First-principles data

PBE gives Cl6TaZr (space group Fm-3m) a density of states within about 0.2 eV of the Fermi level of 0.531 states/eV per atom, a shear modulus (Hill average) of 26.24 GPa, a Young's modulus (Hill average) of 68.41 GPa, an elastic constant C11 of 140.7 GPa, an elastic constant C12 of 16.85 GPa and an elastic constant C44 of 13.48 GPa.

r2SCAN+rVV10 gives AlBNP (space group Cm) a volume of 12.7 Å³/atom.

Experimentally, CdTe (F-43m) has a highest zone-centre phonon of 141 cm⁻¹ (Raman scattering). PBE gives cadmium(II) telluride (space group P6422) (remark: without LO-TO splitting) a top optical phonon of 153 cm-1.

PBEsol predicts that CaCuOS (space group Pmmm) (remark: doubtful) has a density of states within about 0.2 eV of the Fermi level of 0.266 states/eV per atom.

PBEsol gives Al2As3Ga (space group Imm2) (under an applied pressure of 1.5 GPa) a lowest optical phonon at the zone centre (negative if imaginary) of 79.07 cm⁻¹, a mean electronic relative permittivity of 10.55 and a long-wavelength refractive index (mean over directions) of 3.248.

PBE predicts that CuMgO6Zn4 (space group P3m1) (constrained to the MgCdZn4O6 lattice) has a mean distance to the nearest neighbour of 2.030 Å and a mean distance from the Cu site to its 4 nearest neighbours of 2.040 Å.

PET-OMAD-S (machine-learned potential) predicts that GeSn3 (space group P-4m2) ((001) in-plane biaxial strain of -0.8%) has a volume of 31.4 Å³/atom.

MACE-MPA-0 (machine-learned potential) gives Pb2HfNbO6 (space group P4mm) a shear modulus (Hill average) of 38.96 GPa, a Young's modulus (Hill average) of 104.6 GPa, an elastic constant C11 of 182.6 GPa, an elastic constant C12 of 103.0 GPa, an elastic constant C13 of 75.21 GPa and an elastic constant C33 of 139.4 GPa.